Simulation summary

We ran HSE on double perovskite Ba2CdWO6 [Fm-3m] (remark: without LO-TO splitting) and found that its highest-frequency Γ mode without LO–TO splitting is 861 cm-1. As measured, it has a highest zone-centre phonon of 845 cm⁻¹ (powder, Raman).
We ran SevenNet-l3i5 (machine-learned potential) on PdIn [Pm-3m] (+1.6% uniaxial strain along [110]) (remark: without LO-TO splitting) and found that its highest-frequency Γ mode without LO–TO splitting is 128 cm-1.
When the Ti-V-Cr compound Ti₂V₃Cr [R3̄m] is calculated with MACE-MPA-0 (machine-learned potential) (remark: doubtful: it relaxed to a cell whose proportions differ from the given one's by over 8%; without LO-TO splitting), the highest-frequency Γ mode without LO–TO splitting is 222 cm-1.
When ZrSrO₂Se [P4mm] is calculated with GGA-PBEsol (remark: without LO-TO splitting), the highest-frequency Γ mode without LO–TO splitting is 483 cm-1.
When Hg₅S₄Se [R3m] is calculated with r²SCAN (remark: without LO-TO splitting), the highest-frequency Γ mode without LO–TO splitting is 278 cm-1.
We ran DFT-LDA on HfTiN2S [I4mm] (-0.5% biaxial strain in the (001) plane) (remark: without LO-TO splitting) and found that its highest-frequency Γ mode without LO–TO splitting is 694 cm-1.
We ran GGA-PBEsol on the Zr-Nb-In compound ZrNbIn [I4mm] (remark: without LO-TO splitting) and found that its highest-frequency Γ mode without LO–TO splitting is 185 cm-1.
When AlLaSeS [Pm] (+1.6% biaxial strain in the (001) plane, other dimensions held) is calculated with HISS (remark: without LO-TO splitting), the highest-frequency Γ mode without LO–TO splitting is 336 cm-1.
When arsenopyrite-type FeAsTe (-1% uniaxial strain along [010]) is calculated with HSE (remark: without LO-TO splitting), the highest-frequency Γ mode without LO–TO splitting is 352 cm-1.
When Sn₂Pb₃Se₄Te [R3m] is calculated with r²SCAN (remark: doubtful: the cell's symmetry or starting geometry may have kept it from a lower structure; without LO-TO splitting), the highest-frequency Γ mode without LO–TO splitting is 152 cm-1.
We ran GGA-PBEsol on TaNb2C3 [P-6m2] (remark: without LO-TO splitting) and found that its highest-frequency Γ mode without LO–TO splitting is 694 cm-1.
When the cesium gold selenide CsAuSe [Cmcm] is calculated with GGA-PBEsol (remark: without LO-TO splitting), the highest-frequency Γ mode without LO–TO splitting is 234 cm-1.
When the strontium zinc oxide SrZnO₂ [R3̄m] (at 3 GPa) is calculated with PBEsol+D3(BJ)+U (remark: without LO-TO splitting), the highest-frequency Γ mode without LO–TO splitting is 789 cm-1.
When Al4PAs2Sb [P-4m2] is calculated with GFN1-xTB (tight binding) (remark: without LO-TO splitting), the highest-frequency Γ mode without LO–TO splitting is 405 cm-1.
When In₂SeI₄ [I4/mmm] is calculated with optB88-vdW (remark: without LO-TO splitting), the highest-frequency Γ mode without LO–TO splitting is 136 cm-1.
When HfRu3B [Pm-3m] is calculated with MACE-MPA-0 (machine-learned potential) (remark: without LO-TO splitting), the highest-frequency Γ mode without LO–TO splitting is 578 cm-1.
We ran HSE on the Y-Zn-Ga compound YZn₂Ga₂ [I4/mmm] (at 4.5 GPa) (remark: without LO-TO splitting) and found that its highest-frequency Γ mode without LO–TO splitting is 279 cm-1.
When Pd4Au [Immm] is calculated with EAM (force field) (remark: without LO-TO splitting), the highest-frequency Γ mode without LO–TO splitting is 193 cm-1.
When the radium magnesium fluoride Ra₂MgF₆ [I4/mmm] (on the lattice of Ba2MgF6) is calculated with GGA-PBEsol (remark: without LO-TO splitting), the highest-frequency Γ mode without LO–TO splitting is 559 cm-1.
We ran HSE06+D3(BJ) on the hafnium selenide HfSe₃ [P2₁/m] (+0.75% shear strain between [100] and [010]) (remark: without LO-TO splitting) and found that its highest-frequency Γ mode without LO–TO splitting is 300 cm-1. As measured, unstrained HfSe3 (P21/m) has a highest zone-centre phonon of 295 cm⁻¹ (298 K, Ag mode, Raman).
We ran PET-OMat-S (machine-learned potential) on Au₄BC [P4/mmm] (remark: without LO-TO splitting) and found that its highest-frequency Γ mode without LO–TO splitting is 167 cm-1.
When BaSrLaRuO6 [R3] (+1.5% uniaxial strain along [11-20]) is calculated with GGA-PBEsol (remark: not the ground state; without LO-TO splitting), the highest-frequency Γ mode without LO–TO splitting is 714 cm-1.
We ran vdW-DF3-opt1 on the zinc indium selenide ZnIn₂Se₄ [P4̄2m] (remark: without LO-TO splitting) and found that its highest-frequency Γ mode without LO–TO splitting is 210 cm-1.
When Sn₅S₃Se₂ [R3̄m] is calculated with GGA-PBEsol (remark: without LO-TO splitting), the highest-frequency Γ mode without LO–TO splitting is 222 cm-1.
We ran r2SCAN+D3(BJ) on AlSCl [R3m] (remark: without LO-TO splitting) and found that its highest-frequency Γ mode without LO–TO splitting is 587 cm-1.
We ran PET-OMAD-S (machine-learned potential) on Hg₂SeTe [P3m1] (remark: without LO-TO splitting) and found that its highest-frequency Γ mode without LO–TO splitting is 168 cm-1.
We ran GGA-PBEsol on In3Al2P4Sb [Imm2] (+0.8% uniaxial strain along [100]) (remark: without LO-TO splitting) and found that its highest-frequency Γ mode without LO–TO splitting is 398 cm-1.
We ran GGA-PBEsol on La2ScAlO6 [R-3] (remark: without LO-TO splitting) and found that its highest-frequency Γ mode without LO–TO splitting is 719 cm-1.
When MoS3 [Pbcn] is calculated with r²SCAN (remark: doubtful; without LO-TO splitting), the highest-frequency Γ mode without LO–TO splitting is 563 cm-1.
When the hafnium germanide Hf₂Ge [I4/mcm] (+1.5% shear strain between [001] and [110]) is calculated with PET-OMAD-S (machine-learned potential) (remark: without LO-TO splitting), the highest-frequency Γ mode without LO–TO splitting is 227 cm-1.
We ran rVV10 on Zr2SSeTe2 [P3m1] (+1% uniaxial strain along [11-20]) (remark: without LO-TO splitting) and found that its highest-frequency Γ mode without LO–TO splitting is 271 cm-1.
We ran EAM (force field) on the Ta-Co-Al compound Ta₂CoAl₃ [R3̄m] (-0.5% uniaxial strain along [11-20]) (remark: doubtful: it relaxed to a cell whose proportions differ from the given one's by over 8%; without LO-TO splitting) and found that its highest-frequency Γ mode without LO–TO splitting is 454 cm-1.